tetragonal Sr₂Mn₂OSe₂F₂ (I4/mmm), P = 12 GPa / HSE / maximum local spin moment: 4.227 μ_B
pyrochlore Lu₂V₂O₇ (Fd-3m), P = 12 GPa / LDA+U / maximum local spin moment: 0.997 μ_B [expt.: Lu2V2O7 (Fd-3m) at ambient pressure: ordered moment = 0.95 μB (powder, for V, 5 K, SQUID saturation moment per V)]
V3GaO8 (Cm), -3.6% uniaxial strain along [010] / HSE / maximum local spin moment: 1.546 μ_B / E_strain: 10.37 meV/atom / uniaxial stress (+ tensile, − compressive): -2.532 GPa
triclinic CuCdHgAs₂O₈ (P1) / PBEsol+U / maximum local spin moment: 0.665 μ_B
PbMnBr2I2 (C2/m), on the lattice of PbCdBr2I2 / LDA+U / maximum local spin moment: 4.543 μ_B
rhombohedral CsErS₂ (R-3m), (0001) biaxial strain, ε∥ = +2.4%, ε⊥ = 0 / PBEsol+SOC / maximum local spin moment: 2.591 μ_B / maximum on-site orbital magnetic moment (absolute value): 3.983 μ_B
trigonal BaCoAsO₆ (P312), lattice parameters set to BaRhAsO₆ values / r²SCAN+rVV10 / maximum local spin moment: 1.433 μ_B
1T-Li₂NiO₂ / WC / maximum local spin moment: 1.522 μ_B
rhombohedral MnZrF₆ (manganese hexafluorozirconate) (R-3), lattice parameters set to MnVF₆ values / LDA / maximum local spin moment: 4.817 μ_B
trigonal DyMn₂O₆ (P-31m) / HSE / maximum local spin moment: 5.391 μ_B
Sr2Fe2OS2F2 (I4/mmm) / HSE / maximum local spin moment: 3.499 μ_B [expt.: ordered moment = 3.3 μB (for Fe, give or take 0.1, taking the structure to be a non-collinear two-k one, at 12 to 20 K, by neutron diffraction, on a powder)]
tetragonal Cs₂MoOF₅ (I4mm), (001) plane strained biaxially by -3.6% / LDA / maximum local spin moment: 0.812 μ_B / E_strain: 5.478 meV/atom / direction-averaged in-plane stress σip (positive for tension): -1.373 GPa
rhombohedral NiSiO₃ (nickel metasilicate) (R-3), ε_[0001] = -0.75%, uniaxial / HSE / maximum local spin moment: 1.738 μ_B / E_strain: 0.542 meV/atom / uniaxial stress (+ tensile, − compressive): -2.664 GPa
tetragonal GdOF (gadolinium oxyfluoride) (P4/nmm) / PBEsol+U / maximum local spin moment: 6.851 μ_B
CrPb3SeTe3 (R3m) / HSE / maximum local spin moment: 3.911 μ_B
trigonal VSi₄C₅ (P3m1) / N12-SX / maximum local spin moment: 0.801 μ_B
monoclinic GeCu₂O₄ (C2/c) / r²SCAN / maximum local spin moment: 0.687 μ_B [expt.: GeCu2O4 (I41/amd): ordered moment = 0.89 μB (for Cu, 2 K, neutron powder diffraction)]
rhombohedral CaMnSi₂O₆ (R-3), ε_[11-20] = -1%, uniaxial / r²SCAN / maximum local spin moment: 4.432 μ_B / E_strain: 0.453 meV/atom / uniaxial stress (+ tensile, − compressive): -1.125 GPa
cubic NiAl₇ (Fm-3m), lattice parameters set to TiAl₇ values / GGA-PBEsol / maximum local spin moment: 0.000 μ_B
trigonal Cs₂SrMnBr₆ (P-3m1) / r²SCAN / maximum local spin moment: 4.620 μ_B
cubic Ba₂LaFeO₆ (Fm-3m) / r²SCAN+SOC (remark: not the ground state) / maximum local spin moment: 2.629 μ_B / maximum on-site orbital magnetic moment (absolute value): 0.003 μ_B
rhombohedral ZnIrF₆ (R-3) / MVS / maximum local spin moment: 0.758 μ_B
rhombohedral GdScO₂ (R-3m), P = 12 GPa / HSE / maximum local spin moment: 6.837 μ_B
orthorhombic Cs₂CoRhS₄ (Imm2) / HSE / maximum local spin moment: 2.404 μ_B
LiRuBr4 (I-4) / r²SCAN+rVV10 (remark: doubtful: a missing or small moment may come from starting with too little spin, or none) / maximum local spin moment: 0.758 μ_B
tetragonal La₂Mn₂O₃Te₂ (I4/mmm), (100) plane strained biaxially by -1.6% / LDA+U / maximum local spin moment: 4.442 μ_B
trigonal VBrCl (P3m1) / LDA (remark: not the ground state) / maximum local spin moment: 2.458 μ_B / VRH shear modulus G: 18.59 GPa / E_Hill: 47.80 GPa / C11: 88.15 GPa / C12: 28.93 GPa / C13: 21.65 GPa
orthorhombic MgVO₃ (Cmcm) / r²SCAN+D3(BJ)-ATM / maximum local spin moment: 0.788 μ_B
tetragonal SrCuCl₄ (I4/mcm) / GGA-PBEsol (remark: not the ground state) / maximum local spin moment: 0.499 μ_B
trigonal TiVBr₆ (P-31m) / revTPSS / maximum local spin moment: 2.187 μ_B
cubic CaMnCr₄Se₈ (F-43m), ε_[111] = +1%, uniaxial / r²SCAN / maximum local spin moment: 4.444 μ_B / E_strain: 0.490 meV/atom / uniaxial stress (+ tensile, − compressive): 0.683 GPa
orthorhombic Mg₂NiO₃ (Immm), ε_[100] = -1%, uniaxial / r²SCAN+rVV10 / maximum local spin moment: 1.634 μ_B / E_strain: 0.927 meV/atom / uniaxial stress (+ tensile, − compressive): -3.275 GPa